Calculated properties

| Formula | Symmetry | System | experiment | Theory | Cell volume per atom [A^3/atom] |
|---|---|---|---|---|---|
| Tl2Ga2Se3Te | R3m | +0.8% biaxial strain in the (0001) plane | - | rVV10 | 30.6 |
| Pb4CdS3Se2 | I4mm | - | - | optB88-vdW | 28.0 |
| TaWMo2P4 | Pmm2 | - | - | PET-MAD-S 1.6 (machine-learned potential) | 14.8 |
| WTi5 | R32 | - | - | DFT (PBEsol) | 16.4 |
| Ca6CuAu2Bi3 | Immm | - | - | PET-OMat-S (machine-learned potential) | 27.6 |
| Ta5Al | Cmmm | - | - | r2SCAN+D3(BJ)-ATM | 17.5 |
| Cu2GaAlO4 | P-3m1 | at 8 GPa | - | r2SCAN meta-GGA | 10.0 |
| SrTaO3 | P4/mbm | - | - | DFT (PBEsol) | 13.0 |
| PoSe2 | C2/m | - | - | vdW-DF | 34.4 |
| PtTe | R3m | - | PtTe (P63/mmc): volume 19.93 Å³/atom (diffraction) | DFT (PBEsol) | 22.1 |
| sodium metaborate (NaBO2) | Cmc21 | +1.5% uniaxial strain along [010] | unstrained NaBO2 (R-3c): volume 11.08 Å³/atom (diffraction) | r2SCAN meta-GGA | 12.8 |
| Ag4AuSn | C2 | -3.6% uniaxial strain along [001] | - | DFT (PBEsol) | 17.5 |